Formula & Space group & System & Method & Remark & Result & observed \\
\hline
CoCu₂Al₄ & C2/m & - & MACE-MPA-0 (machine-learned potential) & - & mean atomic volume 13.5 Å3/atom & - \\
Ca₃NiMnO₆ & R3̄c & -3.6% biaxial strain in the (11-20) plane, other dimensions held & PBEsol+DMFT & not the ground state & highest long-lived on-site d-electron moment in the paramagnetic (PM) phase 2.894 μB; maximum short-time (τ = 0) d-shell moment 3.093 μB & - \\
Al₆NP₄As & P3m1 & - & DFT-r2SCAN & - & hole effective mass mh* harmonically averaged over directions 0.379 m₀ & - \\
Mg2RuPdZn & Imm2 & - & MACE-MPA-0 (machine-learned potential) & doubtful: it relaxed to a cell whose proportions differ from the given one's by over 8% & bulk modulus B0 77 GPa & - \\
NaBaTiBiO₆ & F4̄3m & -0.5% biaxial strain in the (001) plane & DFT-HSE06 & doubtful: two programs disagree under PBEsol & theoretical electronic band gap 2.40 eV & - \\
MgSb₂O₆ & P4̄2₁m & - & DFT (LDA) & doubtful: it includes the strain energy of another functional's geometry & heat of formation -1.99 eV atom⁻¹ & MgSb2O6 (bystromite (tetragonal), P42/mnm): formation enthalpy -1743 kJ/mol (powder, 298.15 K, high-temperature oxide melt solution calorimetry) \\
Mn₃N & P6₃22 & -1.6% biaxial strain in the (10-10) plane & DFT-HSE06 & - & maximum local spin moment 3.459 μB & - \\
CsGaBr₆ & P1 & - & DFT-PBEsol & - & mean atomic volume 39.0 Å3/atom & - \\
Pd4CuIn5 & P3m1 & - & DFT-PBEsol & - & mean atomic volume 18.1 Å3/atom & - \\
IrBiTe & Pmn2₁ & - & optB88-vdW & - & heat of formation -0.06 eV atom⁻¹ & - \\
A15 Mo₃Si & - & -3% biaxial strain in the (001) plane & rMS-RPBEl & doubtful & DOS near EF (about ±0.2 eV) 0.471 states/eV per atom & - \\
TiNi₅ & F4̄3m & - & SevenNet-l3i5 (machine-learned potential) & - & min. optical phonon freq. at Γ (imag. as negative) 42.46 cm^-1 & - \\